Calculated properties

GGA-PBEsol run on RuPdF₆ [No. 148], +1% biaxial strain in the (0001) plane, other dimensions held finished: computed band gap = 0.00 eV
r²SCAN run on MnZrF6 [R-3], on the lattice of MnVF6 finished: computed band gap = 3.28 eV
revTPSS run on Lu₂AsBi [No. 166], on the lattice of La2AsBi finished: computed band gap = 0.00 eV
r²SCAN run on SnGe3Si6 [R3m], +2.4% biaxial strain in the (0001) plane, other dimensions held finished: computed band gap = 0.23 eV
HSE06 run on V₂CGe [No. 194], at 3 GPa finished: computed band gap = 0.00 eV [experiment: V2CGe (MAX phase, P63/mmc) at ambient pressure: band gap = 0 eV (a metal, no gap)]
HSE06 run on In₂Al₂PAsSb₂ [No. 8], -1.5% uniaxial strain along [100], other dimensions held finished: computed band gap = 0.49 eV
HSE06 run on V₃HfC₂N₂ [No. 156] finished: computed band gap = 0.00 eV
HSE06 run on Sc₂Ba₂O₅ [No. 12], on the lattice of Ba2In2O5 finished: computed band gap = 5.14 eV
HSE06 run on Ti₂CdO₅ [No. 63] finished: computed band gap = 4.85 eV
DD-RSH-CAM run on Nb₂SrBa₃O₉ [No. 164] finished: computed band gap = 5.88 eV
r²SCAN run on lanthanum lutetium oxide [No. 62], -1% biaxial strain in the (001) plane finished: computed band gap = 4.59 eV [experiment: unstrained LaLuO3 (perovskite, Pnma): optical gap = 5.6 eV]
PBEsol+DMFT run on IrPdGe [P-62m] finished: computed band gap = 0.00 eV
B1WC run on In3Ga2As5 [R3m], +3% biaxial strain in the (0001) plane (remark: doubtful) finished: computed band gap = 0.47 eV
GGA-PBEsol run on VAu [P2/m] finished: computed band gap = 0.00 eV
HSE06 run on SnZrScN [No. 187] finished: computed band gap = 0.00 eV
HSE06 run on SnZrTiC [No. 187] finished: computed band gap = 0.00 eV
HSE06 run on Mo₂CaO₅ [No. 11], +3% biaxial strain in the (100) plane (remark: doubtful: the cell isn't fully relaxed) finished: computed band gap = 0.21 eV
DD-PBE0 run on AlIn₃P₄ [No. 160], +1.5% shear strain between [11-20] and [0001] finished: computed band gap = 1.72 eV [experiment: AlIn3P4 (alloy, P63mc): band gap = 2.05 eV (nanostructure, 300 K, cathodoluminescence)]
HISS run on CoMo3 [Immm], -0.5% uniaxial strain along [001] finished: computed band gap = 0.00 eV
r²SCAN run on GaNi₄Ti [No. 216], on the lattice of ZrNi4Ga finished: computed band gap = 0.00 eV
B3LYP run on kesterite Cu2ZnSnSe4 [I-4], -0.5% biaxial strain in the (100) plane finished: computed band gap = 1.05 eV [experiment: unstrained Cu2ZnSnSe4 (I-4): band gap = 1.05 eV (single crystal, electrolyte electroreflectance)]
r²SCAN+SOC run on Cu₄ZnLa [No. 216], on the lattice of LaAuCu4 finished: computed band gap = 0.00 eV
HSE06 run on Ag₆AsPS₈ [No. 6], -0.8% uniaxial strain along [100] finished: computed band gap = 1.83 eV
HSE06 run on PbBa₄TeSe₄ [No. 87], on the lattice of Sr4PbTeSe4 finished: computed band gap = 1.93 eV
HISS run on In₄AlPBi₄ [No. 119] finished: computed band gap = 0.00 eV
PBE0 run on FeCaOTe [No. 11], on the lattice of CaFeOSe finished: computed band gap = 3.06 eV
GGA-PBEsol run on SnCdPAs [No. 24], +2% biaxial strain in the (100) plane finished: computed band gap = 0.00 eV
PBEsol+DMFT run on palladium dioxide [No. 166] finished: computed band gap = 1.76 eV
GW (G0W0 from HSE06) run on hexagonal chromium disilicide finished: computed band gap = 0.78 eV [experiment: band gap = 0.4 eV (hexagonal C40, quoted from earlier experiments)]
GGA-PBEsol run on potassium ozonide [No. 4] finished: computed band gap = 0.00 eV
HSE06 run on AgCuZn2 [Pmmn] (remark: doubtful: it relaxed to a cell whose proportions differ from the given one's by over 8%) finished: computed band gap = 0.00 eV
LDA run on V6RhNi [Pm-3] finished: computed band gap = 0.00 eV